{"compound": "ordered Hf0.5Ti0.5N", "space_group": "P-3m1", "method": "DFT (PBE)", "total density of states (TDOS) at EF [states/eV per atom]": 0.416, "average electron speed at the Fermi level [10⁵ m/s]": 4.079}
{"compound": "KMnH3", "space_group": "Pm-3m", "system": "magnetic moments reversed on every other (110) plane", "method": "DFT (PBEsol)", "volume [Å³ per atom]": 11.7}
{"compound": "STAS (Sr3Al3Si2TaO14)", "method": "DFT (PBEsol)", "Voigt–Reuss–Hill shear modulus [GPa]": 52.19, "E_Hill [GPa]": 134.0, "elastic stiffness constant C11 [GPa]": 154.5, "elastic stiffness constant C12 [GPa]": 65.01, "elastic stiffness constant C13 [GPa]": 74.21}
{"compound": "BaPd2As2", "space_group": "P4/mmm", "method": "r2SCAN meta-GGA", "remark": "without LO-TO splitting", "maximum zone-center phonon frequency (no LO-TO splitting) [1/cm]": 217}
{"compound": "CuMg4As3", "space_group": "P-6m2", "method": "PBE+D3", "DOS within ~0.2 eV of EF [states/eV per atom]": 0.167}
{"compound": "ordered ZnS0.75Se0.25", "space_group": "P3m1", "system": "[11-20] axis strained uniaxially by +1%", "method": "DFT (PBEsol)", "electron effective mass m* [mₑ]": 0.15}
{"compound": "BaBPF10", "space_group": "P-62m", "system": "(0001) plane strained biaxially by +1.5%", "method": "DFT (PBE)", "remark": "doubtful", "hole conductivity effective mass (directional harmonic mean) [mₑ]": 8.176}
{"compound": "MnP-type NiSi", "system": "under 5 GPa", "lab value": "NiSi (Pnma) at ambient pressure: volume = 12.09 Å³/atom (diffraction)", "method": "DFT (PBE)", "volume [Å³ per atom]": 11.9}
{"compound": "Co3NiSi8", "space_group": "I4/mmm", "method": "PET-OMat-S (machine-learned potential)", "volume [Å³ per atom]": 12.8}
{"compound": "CdSn3O4", "space_group": "Pm-3m", "method": "PET-OMat-S (machine-learned potential)", "bulk modulus [GPa]": 90}
{"compound": "Sr2HfZrO6", "space_group": "I4/m", "method": "r2SCAN meta-GGA", "electron effective mass m* [mₑ]": 0.67}
{"compound": "InN", "space_group": "P63/mmc", "lab value": "InN (wurtzite, P63mc): formation enthalpy = -4.6 kcal/mol, or -0.0997 eV/atom (298 K)", "method": "DFT (PBE)", "E_form [eV per atom]": 0.48}